DFT results

1. corundum-type In2O3 (R-3c), Ga substituting for In, 1 in 12: r2SCAN meta-GGA unit-cell parameter a 5.464 Å, lattice parameter c 14.47 Å, ⟨d$_{NN}$⟩ (dopant site, 6-fold coordination) 2.048 Å, atomic volume change ΔΩ/Ω$_0$ -2.182 %
2. Ge2SiN4 (R3m): DFT (PBE) unit-cell parameter a 5.766 Å, lattice parameter c 14.11 Å
3. Nb₄MnC₂S₄ (P2/m): DFT (PBEsol) unit-cell parameter a 5.651 Å, unit-cell edge length b 3.260 Å, lattice parameter c 8.499 Å, conventional unit cell angle β 102.6 °
4. BiSbS$_3$ (Cm): PBE+D3(BJ) unit-cell parameter a 14.32 Å, unit-cell edge length b 3.842 Å, lattice parameter c 8.829 Å
5. Y2Sc5InN8 (C222): r2SCAN meta-GGA unit-cell parameter a 6.569 Å, unit-cell edge length b 9.240 Å, lattice parameter c 6.572 Å
6. Li$_4$Co$_3$OF$_8$ (Cm), substitutional Fe on the Co site (FeCo) (site 2 of 3), substituted fraction x = 1/9: r2SCAN meta-GGA unit-cell parameter a 9.594 Å, unit-cell edge length b 2.820 Å, lattice parameter c 11.32 Å, ⟨d$_{NN}$⟩ (dopant site, 6-fold coordination) 2.064 Å, atomic volume change ΔΩ/Ω$_0$ 0.176 %
7. SiGe (Imm2), As substituting for Ge, under -1% of biaxial strain in the (001) plane ({100} on the underlying tetragonal axes), 1 in 16: DFT (PBEsol) unit-cell parameter a 3.877 Å, unit-cell edge length b 6.706 Å, lattice parameter c 6.885 Å, ⟨d$_{NN}$⟩ (dopant site, 4-fold coordination) 2.451 Å, atomic volume change ΔΩ/Ω$_0$ 0.244 %
8. Hg$_2$ZnTe$_3$ (Imm2), substitutional Bi on the Te site (BiTe) (next to 2 Hg and 2 Zn), 16.7% Bi-doped: r2SCAN meta-GGA unit-cell parameter a 4.530 Å, unit-cell edge length b 13.71 Å, lattice parameter c 6.437 Å, ⟨d$_{NN}$⟩ (dopant site, 4-fold coordination) 2.767 Å, atomic volume change ΔΩ/Ω$_0$ 0.912 %
9. Sr$_3$Fe$_2$O$_5$Br$_2$ (I4/mmm), substitutional Ni on the Fe site (NiFe), substituted fraction x = 1/4: PBE+D3(BJ) (remark: not the ground state; doubtful) unit-cell parameter a 3.917 Å, lattice parameter c 25.68 Å, ⟨d$_{NN}$⟩ (dopant site, 5-fold coordination) 2.003 Å, atomic volume change ΔΩ/Ω$_0$ 0.418 %
10. GaAl$_3$O$_6$ (R$\bar{3}$), substitutional Cd on the Ga site (CdGa), substituted fraction x = 1/4: DFT (PBE) unit-cell parameter a 4.981 Å, lattice parameter c 13.78 Å, ⟨d$_{NN}$⟩ (dopant site, 6-fold coordination) 2.197 Å, atomic volume change ΔΩ/Ω$_0$ 2.781 %
11. Zn$_6$TeS$_2$Se$_3$ (C2): DFT (PBEsol) unit-cell parameter a 12.55 Å, unit-cell edge length b 5.609 Å, lattice parameter c 7.947 Å, mass density 5.135 g cm⁻³, mean NN distance 2.380 Å, conventional unit cell angle β 108.4 °
12. SnBiSbS$_4$, substitutional Br on the S site (BrS) (next to 3 Sb and 3 Sn) in a sheet, substituted fraction x = 1/16: DFT (PBE) unit-cell parameter a 4.076 Å, distance between the outermost atomic planes 10.15 Å, ⟨d$_{NN}$⟩ (dopant site, 6-fold coordination) 3.112 Å, relative variation of the area per atom 2.847 %
13. Sn$_2$SeTe (R$\bar{3}$m): DFT (PBEsol) unit-cell parameter a 4.321 Å, lattice parameter c 21.23 Å
14. α-cristobalite silica: DFT-LDA unit-cell parameter a 4.957 Å, lattice parameter c 6.885 Å, mass density 2.359 g cm⁻³, mean NN distance 1.613 Å, minimum atomic pair distance r$_{min}$ 1.613 Å [observed: a = 4.97, c = 6.93 Å (α-cristobalite, 298 K), density = 2.3 g/cm³ (low cristobalite, 296 K)]
15. Sc$_2$F$_3$Br$_3$, 2D form: DFT (PBE) unit-cell parameter a 6.228 Å, distance between the outermost atomic planes 2.629 Å
16. Ge3Si7 (Cm), Sb substituting for Ge (site 1 of 3), 1 in 9: DFT (PBE) unit-cell parameter a 13.10 Å, unit-cell edge length b 3.942 Å, lattice parameter c 9.656 Å, ⟨d$_{NN}$⟩ (dopant site, 4-fold coordination) 2.603 Å, atomic volume change ΔΩ/Ω$_0$ 1.163 %
17. Li$_6$MgF$_8$ (Fm$\bar{3}$m): DFT (PBEsol) unit-cell parameter a 8.162 Å
18. Ga$_2$AsSb (Cm): r2SCAN meta-GGA unit-cell parameter a 7.235 Å, unit-cell edge length b 4.180 Å, lattice parameter c 13.86 Å, mass density 5.410 g cm⁻³, mean NN distance 2.519 Å, mean separation ⟨d⟩ between gallium and its 4 closest neighbors 2.560 Å
19. YSc3AlN5 (R3m): r2SCAN meta-GGA unit-cell parameter a 3.185 Å, lattice parameter c 38.89 Å
20. Ag3AsS3 (R3c), Sb substituting for As, 1 in 4: DFT (PBEsol) unit-cell parameter a 10.68 Å, lattice parameter c 8.802 Å, ⟨d$_{NN}$⟩ (dopant site, 3-fold coordination) 2.491 Å, atomic volume change ΔΩ/Ω$_0$ 1.261 %
21. hafnium titanate (P2$_1$): DFT (PBEsol) unit-cell parameter a 4.844 Å, unit-cell edge length b 4.936 Å, lattice parameter c 5.092 Å, mass density 7.920 g cm⁻³, mean NN distance 1.965 Å, conventional unit cell angle β 90.11 ° [observed: HfTiO4 (Pbcn): density = 7.21 g/cm³]
22. LiSbSn$_2$O$_6$ (R3): DFT (PBE) unit-cell parameter a 5.630 Å, lattice parameter c 14.17 Å
23. MgZnO2, (11-20) film, about 8 Å thick ({110} on the underlying cubic axes): DFT (PBEsol) unit-cell parameter a 5.559 Å, unit-cell edge length b 5.602 Å, mean NN distance 1.918 Å, distance between the outermost atomic planes 6.456 Å
24. ScSbSTe$_2$ (R3m): PBE+D3(BJ) unit-cell parameter a 3.998 Å, lattice parameter c 28.71 Å, mass density 5.692 g cm⁻³, mean NN distance 2.811 Å, average layer spacing d$_{avg}$ 9.569 Å
25. hafnium silicate (F$\bar{4}$3m), substitutional B on the Si site (BSi), substituted fraction x = 1/4: DFT (PBEsol) unit-cell parameter a 8.139 Å, ⟨d$_{NN}$⟩ (dopant site, 4-fold coordination) 1.461 Å, atomic volume change ΔΩ/Ω$_0$ -3.857 %
26. SnSi$_2$C$_3$ (P3m1): DFT (PBEsol) unit-cell parameter a 3.244 Å, lattice parameter c 7.998 Å, mass density 4.805 g cm⁻³, mean NN distance 1.918 Å, mean separation ⟨d⟩ between silicon and its 4 closest neighbors 1.941 Å
27. Heusler MnNi$_2$Sb, substitutional Al on the Ni site (AlNi), substituted fraction x = 1/16: DFT (PBEsol) unit-cell parameter a 6.004 Å, ⟨d$_{NN}$⟩ (dopant site, 8-fold coordination) 2.696 Å, atomic volume change ΔΩ/Ω$_0$ 1.788 %
28. SrCaAl$_4$Si$_4$ (P2/m), substitutional In on the Al site (InAl) (site 2 of 2), 12.5% In-doped: DFT (PBE) unit-cell parameter a 7.295 Å, unit-cell edge length b 4.217 Å, lattice parameter c 7.316 Å, ⟨d$_{NN}$⟩ (dopant site, 4-fold coordination) 2.675 Å, atomic volume change ΔΩ/Ω$_0$ 1.869 %
29. IrPtGeSi (Pm), substitutional Al on the Si site (AlSi) (next to 2 Ge, 2 Ir and 4 Pt), 12.5% Al-doped: DFT (PBE) unit-cell parameter a 5.577 Å, unit-cell edge length b 3.609 Å, lattice parameter c 6.215 Å, ⟨d$_{NN}$⟩ (dopant site, 8-fold coordination) 2.657 Å, atomic volume change ΔΩ/Ω$_0$ 0.324 %
30. Hf4Ti3N7 (R-3m), O substituting for N (site 1 of 4), 3.57% O: r2SCAN meta-GGA unit-cell parameter a 3.129 Å, lattice parameter c 53.24 Å, ⟨d$_{NN}$⟩ (dopant site, 6-fold coordination) 2.288 Å, atomic volume change ΔΩ/Ω$_0$ 0.124 %
31. bct tin (I4/mmm): DFT (PBE) unit-cell parameter a 3.548 Å, lattice parameter c 4.405 Å, mass density 7.110 g cm⁻³, mean NN distance 3.338 Å, minimum atomic pair distance r$_{min}$ 3.338 Å [observed: a = 3.182, c = 5.831 Å (diffraction); Sn (white tin, I41/amd): density = 7.29 g/cm³ (288 K)]
32. TiMoS4 (P-6m2): r²SCAN+D3(BJ) unit-cell parameter a 3.243 Å, lattice parameter c 12.14 Å